crystal	space group	case	theory	remark	result	experiment
MnPd	P4/mmm, #123	-	DFT-r2SCAN	not the ground state	average volume per atom 15.1 Å³ per atom	volume = 14.84 Å³/atom (diffraction)
TiNi3SiGe	P-6m2	at 2 GPa	DFT-PBEsol	-	density of electronic states g(E) within roughly 0.2 eV on either side of the Fermi level 0.706 states/eV per atom	-
MoSiGe	P3_212, #153	-	DFT-r2SCAN	-	a-axis lattice constant 4.695 Å; lattice parameter c 6.679 Å; density 7.684 g/cc; nearest-neighbor distance averaged over all atoms 2.602 Å; shortest Ge–neighbor distance in the first coordination shell 2.601 Å; longest Ge–X distance (X = first-shell neighbor) 2.748 Å	-
Al4TeSe2S	P3m1, #156	-	PBEsol+D3(BJ)	doubtful: it includes the strain energy of another functional's geometry	ΔHf -0.58 eV per atom	-
VCrGaC	P3m1, #156	P3m1 order with 17% unlike pairs	DFT-r2SCAN	-	average volume per atom 11.4 Å³ per atom	-
Cs5KBi2	P-6m2	-	DFT-HSE06	-	calculated minimum direct band gap 0.540 eV	-
C30H36Br2N2O4	P-1	at 0.5 GPa	r²SCAN+D4	doubtful: the cell isn't fully relaxed	directionally averaged hole effective mass (harmonic mean) 2.979 mₑ	-
In5P2AsSb2	I-4m2, #119	-	DFT-PBEsol	-	average volume per atom 29.5 Å³ per atom	-